Crystal & Space group & Case & Method & Remark & Result & experimental value \\
\hline
Fe$_2$GeN$_4$ & Fd$\bar{3}$m & - & DFT-PBEsol & - & near-Fermi-level density of states (DOS, window half-width ≈ 0.4 eV) 0.530 states/eV per atom; spin polarization around the Fermi energy -62.70 %; max. atomic spin moment m$_s$ 1.641 Bohr magnetons & - \\
VNb$_3$Ti$_2$N$_6$ & P3m1 & - & rSCAN & - & near-Fermi-level density of states (DOS, window half-width ≈ 0.4 eV) 0.470 states/eV per atom & - \\
Te$_2$SeO$_9$ & P$\bar{3}$m1 & - & LAK & doubtful & near-Fermi-level density of states (DOS, window half-width ≈ 0.4 eV) 0.301 states/eV per atom & - \\
CoBe$_{12}$ & I4/mmm & - & DFT-PBEsol & - & near-Fermi-level density of states (DOS, window half-width ≈ 0.4 eV) 0.164 states/eV per atom & - \\
Fe$_2$RbS$_3$ & Cmcm & +0.8% strain applied along the [100] axis & DFT-PBE & - & near-Fermi-level density of states (DOS, window half-width ≈ 0.4 eV) 0.628 states/eV per atom; spin polarization around the Fermi energy -10.01 %; max. atomic spin moment m$_s$ 0.364 Bohr magnetons; total energy per atom referenced to zero strain 0.058 meV per atom; uniaxial stress σ (positive in tension) 0.170 GPa & - \\
Co$_6$Zr$_7$ & R$\bar{3}$m & lattice fixed to that of Nb$_7$Co$_6$ & DFT-r2SCAN & - & near-Fermi-level density of states (DOS, window half-width ≈ 0.4 eV) 0.815 states/eV per atom & - \\
NiTi$_7$Si$_8$ & Pm & - & DFT-r2SCAN & - & near-Fermi-level density of states (DOS, window half-width ≈ 0.4 eV) 0.525 states/eV per atom & - \\
ordered Hf$_{0.5}$Zr$_{0.5}$TiN & P2$_1$ & -1.2% isotropic strain within the (010) plane & DFT (LDA) & - & near-Fermi-level density of states (DOS, window half-width ≈ 0.4 eV) 0.526 states/eV per atom & - \\
GaPtOsMn & R3m & +3% strain applied along the [0001] axis & DFT-PBE & - & near-Fermi-level density of states (DOS, window half-width ≈ 0.4 eV) 0.609 states/eV per atom; max. atomic spin moment m$_s$ 3.453 Bohr magnetons; total energy per atom referenced to zero strain 10.25 meV per atom; uniaxial stress σ (positive in tension) 7.473 GPa & - \\
GeMoO$_5$ & Pmn2$_1$ & +3% strain applied along the [010] axis & DFT-PBE & - & near-Fermi-level density of states (DOS, window half-width ≈ 0.4 eV) 0.189 states/eV per atom & - \\
CrTiCN & Cm & +3.6% shear strain between [001] and [010] & DFT-r2SCAN & - & near-Fermi-level density of states (DOS, window half-width ≈ 0.4 eV) 0.157 states/eV per atom; max. atomic spin moment m$_s$ 2.294 Bohr magnetons & - \\
Ta$_3$MoO$_8$ & Cm & under an applied pressure of 6 GPa & DFT-r2SCAN & - & near-Fermi-level density of states (DOS, window half-width ≈ 0.4 eV) 0.208 states/eV per atom & - \\
AlAuIn$_4$As$_5$P & Cm & - & TPSS & - & near-Fermi-level density of states (DOS, window half-width ≈ 0.4 eV) 0.296 states/eV per atom & - \\
V5B2Si & I4/mcm & +2% biaxial strain in the (001) plane, other dimensions held & TPSS & - & near-Fermi-level density of states (DOS, window half-width ≈ 0.4 eV) 0.502 states/eV per atom & - \\
MoCr$_2$N$_3$ & P$\bar{6}$2m & P$\bar{6}$2m ordering, 50% unlike pairs & BLYP & - & near-Fermi-level density of states (DOS, window half-width ≈ 0.4 eV) 0.683 states/eV per atom & - \\
ordered TiSe$_{1.25}$Te$_{0.75}$ & Pm & - & DFT-PBEsol & - & near-Fermi-level density of states (DOS, window half-width ≈ 0.4 eV) 0.602 states/eV per atom & - \\
MoV$_2$S$_6$ & P4$_2$/mnm & under an applied pressure of 10 GPa & DFT-PBEsol & - & near-Fermi-level density of states (DOS, window half-width ≈ 0.4 eV) 0.615 states/eV per atom & - \\
GeSi$_5$C$_5$Sn & P3m1 & +1.2% isotropic strain within the (0001) plane & rev-vdW-DF2 & - & near-Fermi-level density of states (DOS, window half-width ≈ 0.4 eV) 0.158 states/eV per atom; total energy per atom referenced to zero strain 4.955 meV per atom; average in-plane normal stress (+ tensile, − compressive) 5.055 GPa & - \\
delta-MoN & P6$_3$mc & - & WC & - & near-Fermi-level density of states (DOS, window half-width ≈ 0.4 eV) 0.409 states/eV per atom & - \\
Sn$_3$Ag$_{11}$NiSb & Pm & -1% isotropic strain within the (100) plane & DFT-PBEsol & - & near-Fermi-level density of states (DOS, window half-width ≈ 0.4 eV) 0.311 states/eV per atom; total energy per atom referenced to zero strain 1.109 meV per atom; average in-plane normal stress (+ tensile, − compressive) -1.052 GPa & - \\
SnMn$_3$C & R$\bar{3}$m & - & DFT-r2SCAN & - & near-Fermi-level density of states (DOS, window half-width ≈ 0.4 eV) 0.594 states/eV per atom; max. atomic spin moment m$_s$ 2.600 Bohr magnetons & SnMn3C (Pm-3m): ordered moment = 2.3 μB (for Mn, give or take 0.1, the larger of two different Mn moments, at 6 K, by neutron diffraction, on a powder) \\
ζ-Fe2N-type W$_2$C & - & - & LDA (VWN) & - & near-Fermi-level density of states (DOS, window half-width ≈ 0.4 eV) 0.488 states/eV per atom & - \\
SnSi11 & C222 & +1.5% biaxial strain in the (001) plane & GFN1-xTB (tight binding) & - & near-Fermi-level density of states (DOS, window half-width ≈ 0.4 eV) 0.514 states/eV per atom; total energy per atom referenced to zero strain 5.925 meV per atom; average in-plane normal stress (+ tensile, − compressive) 3.513 GPa & - \\
In$_6$N$_5$P & P3m1 & - & PBE+D3 & doubtful & near-Fermi-level density of states (DOS, window half-width ≈ 0.4 eV) 0.063 states/eV per atom & - \\
NiFeMn & Cm & +1.5% [010] uniaxial strain, lateral dimensions fixed & DFT-PBE & - & near-Fermi-level density of states (DOS, window half-width ≈ 0.4 eV) 1.357 states/eV per atom; max. atomic spin moment m$_s$ 2.020 Bohr magnetons; total energy per atom referenced to zero strain 2.653 meV per atom; uniaxial stress σ (positive in tension) 5.038 GPa & - \\
Pt$_2$Hf$_3$Si$_3$ & Cmcm & - & DFT-PBE & - & near-Fermi-level density of states (DOS, window half-width ≈ 0.4 eV) 0.404 states/eV per atom & - \\
Nb$_2$Hf$_3$Te$_{10}$ & P$\bar{3}$m1 & - & DFT-PBE & doubtful: the average over energy may be far from the value at the Fermi level itself, and can even change the other way & near-Fermi-level density of states (DOS, window half-width ≈ 0.4 eV) 0.422 states/eV per atom & - \\
HfSn3Se8 & Cmmm & - & vdW-DF2 & - & near-Fermi-level density of states (DOS, window half-width ≈ 0.4 eV) 0.351 states/eV per atom & - \\
Ti2C & Fd-3m & +1.5% biaxial strain in the (001) plane & DFT-r2SCAN & - & near-Fermi-level density of states (DOS, window half-width ≈ 0.4 eV) 0.509 states/eV per atom; total energy per atom referenced to zero strain 3.237 meV per atom; average in-plane normal stress (+ tensile, − compressive) 2.662 GPa & - \\
Mo$_3$NbS$_8$ & Imm2 & - & r²SCAN+D3(BJ) & doubtful & near-Fermi-level density of states (DOS, window half-width ≈ 0.4 eV) 0.228 states/eV per atom & - \\
As$_2$ScB$_3$N$_6$ & P3m1 & - & PBE+D3(BJ) & - & near-Fermi-level density of states (DOS, window half-width ≈ 0.4 eV) 0.251 states/eV per atom & - \\
Co$_3$Ta & R$\bar{3}$m & +2.4% (0001) biaxial strain, out-of-plane dimension fixed & DFT-PBEsol & - & near-Fermi-level density of states (DOS, window half-width ≈ 0.4 eV) 1.166 states/eV per atom; total energy per atom referenced to zero strain 25.10 meV per atom; average in-plane normal stress (+ tensile, − compressive) 13.77 GPa & - \\